Calculated properties

[RPBE] Zr₄TaAl₃ (I4/mcm), compare: elements: volume in RPBE = 20.33 Å³ per atom, formation energy in RPBE = -0.365 eV per atom, largest moment on an atom in RPBE = 0.20 μB
[RPBE] TaFeSi (Pnma), compare: elements: volume in RPBE = 13.64 Å³ per atom, formation energy in RPBE = -0.576 eV per atom, largest moment on an atom in RPBE = 0.00 μB
[RPBE] MgAgAs-type ScAuSn, compare: mixture: volume in RPBE = 23.62 Å³ per atom, formation energy in RPBE = -0.734 eV per atom; vs measured: volume = 22.04 Å³/atom (diffraction)
[RPBE] Sc₂ZnN (Cmcm), compare: mixture: volume in RPBE = 15.75 Å³ per atom, formation energy in RPBE = -1.008 eV per atom
[RPBE] Ba₂Ga₂O₅ (Pbca), compare: mixture: volume in RPBE = 17.18 Å³ per atom, formation energy in RPBE = -2.146 eV per atom
[RPBE] Ti₃B₃N (Cmcm), compare: mixture: volume in RPBE = 9.67 Å³ per atom, formation energy in RPBE = -1.127 eV per atom
[RPBE] SrGa₂Ge₂O₈ (C2/c), compare: structure: volume in RPBE = 16.15 Å³ per atom, formation energy in RPBE = -1.861 eV per atom; vs measured: SrGa2Ge2O8 (P21/c): volume = 14.68 Å³/atom (diffraction)
[RPBE] Zr₆CoGa₂ (P6̄2m), compare: mixture: volume in RPBE = 20.38 Å³ per atom, formation energy in RPBE = -0.399 eV per atom, largest moment on an atom in RPBE = 0.00 μB